crystal  symmetry  system  theory  remark  result  lab value
strontium magnesium titanium oxide (SrMgTi₂O₆)  P4mm, no. 99  -  DFT-PBEsol  without LO-TO splitting  top optical phonon 798 cm-1  -
Nb₂CAs  Pmc2₁, no. 26  at 4.5 gigapascals  DFT (LDA)  -  calculated band gap 0.00 eV  Nb2CAs (P63/mmc) at ambient pressure: band gap = 0 eV (a metal, no gap)
indium gallium arsenide (In₄GaAs₅)  Imm2, no. 44  [010]–[100] shear strain: +2.25%  PET-MAD-S 1.6+D3(BJ) (machine-learned potential)  -  energy relative to the unstrained cell 0.751 meV/atom; shear stress 0.390 GPa  -
K3NaCr2O8  P-3m1  +1% uniaxial strain along [0001]  DFT-r2SCAN  -  mean electron mass 5.25 m_e  -
cadmium mercury sulfide (CdHgS₂)  P3m1, no. 156  -  DFT-PBE  -  shear modulus (Hill average) 16.28 GPa; Young's modulus (Hill average) 44.23 GPa; elastic constant C11 75.79 GPa; elastic constant C12 44.29 GPa; elastic constant C13 35.95 GPa  -
CdZnSn2O6  R3  -  DFT (LDA)  -  mean electron mass 0.14 m_e  -
tin sulfide (SnS₂)  -  atomically thin sheet  DFT-PBEsol  -  electron affinity 5.20 eV  -
GaInBN3  P3m1  -  MACE-MPA-0 (machine-learned potential)  -  lowest optical phonon at the zone centre (negative if imaginary) 59.80 cm⁻¹  -
VCoSi  F-43m  +2% uniaxial strain along [001]  AM05  -  lowest optical phonon at the zone centre (negative if imaginary) 299.9 cm⁻¹  -
FeNi₃ intermetallic  P4/mmm, no. 123  -  DFT-PBEsol  -  Drude plasma energy (along c) 5.480 eV; resistivity times mean free path, ρλ (mean over directions) 5.472 10⁻¹⁶ Ω m²; resistivity times mean free path, ρλ (in the basal plane) 4.588 10⁻¹⁶ Ω m²; resistivity times mean free path, ρλ (along c) 8.901 10⁻¹⁶ Ω m²  -
MnP-type NiSi  Pnma  -1% biaxial strain in the (001) plane  GFN1-xTB (tight binding)  doubtful: it relaxed to a cell whose proportions differ from the given one's by over 8%  energy relative to the unstrained cell 1.236 meV/atom; mean in-plane stress, positive in tension -1.111 GPa  -
SnSbF  P6̄m2, no. 187  at 2 gigapascals  PBE+D3(BJ)  -  lattice constant a 4.506 Å; lattice constant c 3.388 Å; density 7.233 g/cm³; mean distance to the nearest neighbour 2.769 Å; shortest distance from F to its first shell of neighbours 2.601 Å; longest distance from F to its first shell of neighbours 2.601 Å  -
yttrium scandium indium nitride (YSc₂InN₄)  P2/m, no. 10  (001) biaxial strain, ε = +3.6%  DFT (LDA)  -  calculated band gap 0.62 eV  -
Sc3GaO6  R3  at 4 GPa  PBE0  -  calculated smallest direct gap 7.285 eV  -
Zn₅SeTe₄  R3m, no. 160  -  DFT-PBE  -  hole mass (harmonic mean over directions) 0.175 m_e  -
gallium sulfide (GaS)  R3m, no. 160  -  PBE+D3(BJ)  -  energy of formation -0.72 eV/atom  GaS (P63/mmc): formation enthalpy = -46.4 kcal/mol, or -1.01 eV/atom (298 K, combustion calorimetry)
aluminum bismuth iron oxide (AlBiFe₂O₆)  C2/m, no. 12  -  DFT-r2SCAN  not the ground state  net moment 0.60 μB/atom  -
zirconium selenide (ZrSe₂)  P4₂/nmc, no. 137  -  GFN1-xTB (tight binding)  -  calculated smallest direct gap 0.541 eV  ZrSe2 (P-3m1): smallest direct gap = 1.61 eV
NiAuSn₈ intermetallic  C222, no. 21  (100) biaxial strain, ε = +2.4%  DFT-r2SCAN  -  volume 24.8 Å³/atom  -
cubic Pt₃Al  -  +3% [110] uniaxial strain  EAM (force field)  -  volume 15.1 Å³/atom  -
HfSSe  P3m1, no. 156  P3m1 configuration, 50% heteroatomic pairs  MACE-MPA-0+D3(BJ) (machine-learned potential)  -  volume 22.7 Å³/atom  -
TiCSi₂O₈  C2, no. 5  -  MACE-MPA-0 (machine-learned potential)  -  energy of formation -2.44 eV/atom  -
Cd₂STe  P3m1, no. 156  -  DFT-HSE06  -  calculated band gap 0.94 eV  -
Ni₂GeSi  P2₁, no. 4  (001) biaxial strain, ε = +0.5%  DFT-PBEsol  -  density of states within about 0.2 eV of the Fermi level 0.357 states/eV per atom; energy relative to the unstrained cell 0.264 meV/atom; mean in-plane stress, positive in tension 0.795 GPa  -
spinel Sc₂MnS₄  -  +0.8% [001] uniaxial strain  PW91  -  largest spin moment on one atom 4.492 μB  unstrained Sc2MnS4 (cubic spinel, Fd-3m): ordered moment = 5.27 μB (single crystal, for Mn, 1.38 K, single-crystal neutron diffraction refinement)
BAl₅N₅P  P3m1, no. 156  +0.8% [0001] uniaxial strain  DFT (LDA)  doubtful  mean electron mass 0.66 m_e  -
CoAl₂ intermetallic  Cmmm, no. 65  -  DFT (LDA)  -  longest distance from Co to its first shell of neighbours 3.025 Å  -
AsNbO₄  P1̄, no. 2  -  DFT-r2SCAN  -  volume 13.8 Å³/atom  -
ZnTe  F-43m  -  HSE06@PBE  -  calculated smallest direct gap 2.377 eV  band gap = 2.39 eV (2 K)
ZrTe2  -  sheet  CHGNet 0.3.0 (machine-learned potential)  -  lowest optical phonon at the zone centre (negative if imaginary) 69.92 cm⁻¹  -
orthorhombic perovskite CaTiO₃  -  (001) biaxial strain, ε = -1%  DFT (LDA)  -  calculated smallest direct gap 2.287 eV  unstrained CaTiO3 (orthorhombic perovskite, Pnma): smallest direct gap = 3.5 eV (Gamma-Gamma, approximate)
hexagonal diamond Sn  P6₃/mmc, no. 194  (112̄0) biaxial strain, ε = -3%  DFT-PBEsol  without LO-TO splitting  top optical phonon 193 cm-1  unstrained Sn (beta-Sn, body-centred tetragonal, I41/amd): highest zone-centre phonon = 125.1 cm⁻¹ (300 K, Raman scattering)